Simulation summary

We ran SevenNet-l3i5 (machine-learned potential) on tetragonal InAuMnZr (P4mm) (+3% biaxial strain in the (110) plane, other dimensions held) (remark: doubtful: it relaxed to a cell whose proportions differ from the given one's by over 8%) and found that its elastic strain energy is 26.02 meV/atom and its mean in-plane stress σ∥ (positive = tensile) is 6.564 GPa.

When B2 RuTi (Pm-3m) is calculated with revPBE, the V/N is 15 Å^3/atom. Measurements on it find a volume of 14.47 Å³/atom (diffraction).

We ran PBEsol on InSb (+1.6% uniaxial strain along [111], other dimensions held) and found that its elastic strain energy is 2.107 meV/atom and its uniaxial stress (tension positive) is 1.220 GPa.

When monoclinic HfSiO4 (P21) is calculated with PBE, the calculated minimum vertical band gap is 2.759 eV.

When Al2Ta (P6/mmm) is calculated with SevenNet-l3i5 (machine-learned potential), the V/N is 16 Å^3/atom.

We ran PET-OMat-S (machine-learned potential) on cubic SnInPt (F-43m) and found that its E_form is -0.5 eV atom⁻¹.

We ran PBE on half-Heusler SnAuMg (F-43m) (at 6 GPa) (remark: without LO-TO splitting) and found that its highest phonon wavenumber at q = 0 (without LO–TO splitting) is 227 1/cm.

We ran rev-vdW-DF2 on FeBr3 (R-3) (remark: not the ground state) and found that its magnetization M is 1.2 Bohr magnetons per atom.

When monoclinic TiSi3O8 (P2/m) is calculated with PBEsol, the calculated minimum vertical band gap is 1.146 eV.

We ran WC on rutile HfO2 and found that its calculated minimum vertical band gap is 3.832 eV. As measured, HfO2 (monoclinic, P21/c) has a smallest direct gap of 5.61 eV (powder, 300 K, diffuse reflectance).

We ran MACE-MPA-0 (machine-learned potential) on rhombohedral ZnB2ZrO6 (R-3) and found that its bulk modulus B0 is 136 GPa.

When orthorhombic Ta3S2 (Aem2) (+3% biaxial strain in the (100) plane, other dimensions held) is calculated with PBE, the elastic strain energy is 24.08 meV/atom and the mean in-plane stress σ∥ (positive = tensile) is 6.057 GPa.

When trigonal ScI3 (P-31m) is calculated with LDA, the polycrystalline shear modulus in the Voigt-Reuss-Hill approximation is 9.57 GPa, the polycrystalline Young's modulus (Hill) is 23.70 GPa, the elastic stiffness c11 is 39.21 GPa, the elastic stiffness c12 is 10.46 GPa and the elastic stiffness c13 is 4.40 GPa.

We ran PBE on monoclinic Si6CSn5 (Cm) (+1.2% uniaxial strain along [100]) and found that its longest Sn–neighbour distance in the first coordination sphere is 3.308 Å and its average transverse strain is -0.306 %.

When hexagonal Hf5Ta (P-62m) is calculated with PBEsol, the V/N is 21 Å^3/atom.

When trigonal SnGe3Si8 (P3m1) is calculated with GFN1-xTB (tight binding), the lowest zone-center optical phonon frequency (negative if imaginary) is 33.86 1/cm.

We ran HSE06@PBE on a sheet of GeSe (+3% biaxial strain in its plane) and found that its calculated minimum vertical band gap is 1.518 eV.

We ran PBEsol on trigonal SnZrSSe3 (P3m1) (-1.2% biaxial strain in the (0001) plane) and found that its me* is 0.41 m_e.

When ZrO2 (P42/nmc) is calculated with LDA (remark: doubtful: it includes the strain energy of another functional's geometry), the ΔE vs. fluorite phase is -9.60 meV/atom.

When TaSTe (F-43m) is calculated with PBEsol (remark: doubtful: the cell is unstable against strain in DFT), the elastic stiffness c11 is 15.32 GPa, the elastic stiffness c12 is 66.59 GPa and the elastic stiffness c44 is -9.95 GPa.

We ran PBE on Cu2ZnSnS4 (Pmn21) and found that its V/N is 20 Å^3/atom. Experimentally, Cu2ZnSnS4 (I-4) has a volume of 20.02 Å³/atom (293 K, diffraction).

We ran optB88-vdW on L12 NbZn3 (Pm-3m) and found that its V/N is 15 Å^3/atom. As measured, it has a volume of 15.22 Å³/atom (diffraction).

We ran rigid-ion Morse (force field) on monoclinic Si2GeO6 (C2) (+2.4% biaxial strain in the (001) plane) and found that its V/N is 14 Å^3/atom.

When tetragonal NbHf2SiO8 (P-4m2) (at 1.5 GPa) is calculated with PBE (remark: doubtful), the mean density of states in a window of roughly ±0.4 eV centred on EF is 0.223 states/eV per atom.

We ran LDA on a nanosheet of SnTiSe4 (+0.75% biaxial strain in its plane) and found that its calculated energy gap is 0.0 eV.

When rhombohedral MoZrCSi (R3m) is calculated with PET-OMat-S (machine-learned potential) (remark: without LO-TO splitting), the highest phonon wavenumber at q = 0 (without LO–TO splitting) is 603 1/cm.

We ran LDA on trigonal In3NPAs (P3m1) and found that its mean density of states in a window of roughly ±0.2 eV centred on EF is 0.117 states/eV per atom, its polycrystalline shear modulus in the Voigt-Reuss-Hill approximation is 28.64 GPa, its polycrystalline Young's modulus (Hill) is 76.39 GPa, its elastic stiffness c11 is 114.2 GPa, its elastic stiffness c12 is 54.67 GPa and its elastic stiffness c13 is 51.09 GPa.

When Tl2CO (P3m1) (on the lattice of In2CO) is calculated with LDA, the mean density of states in a window of roughly ±0.2 eV centred on EF is 0.195 states/eV per atom and the mean Fermi speed is 5.220 10⁵ m/s.

When Ga4SbAs2P (P-42m) is calculated with PBE, the E_form is -0.3 eV atom⁻¹.

When KFeSe2 (C2/c) (+1.5% biaxial strain in the (001) plane, other dimensions held) is calculated with SevenNet-0 (machine-learned potential), the elastic strain energy is 1.003 meV/atom and the mean in-plane stress σ∥ (positive = tensile) is 0.362 GPa.

When CoMn (Pm-3m) is calculated with PBE (remark: doubtful), the mean Fermi speed is 3.007 10⁵ m/s.

We ran LDA (VWN) on dhcp Pd (P63/mmc) (started as P63/mmc) and found that its mean density of states in a window of roughly ±0.2 eV centred on EF is 2.251 states/eV per atom and its mean Fermi speed is 2.266 10⁵ m/s.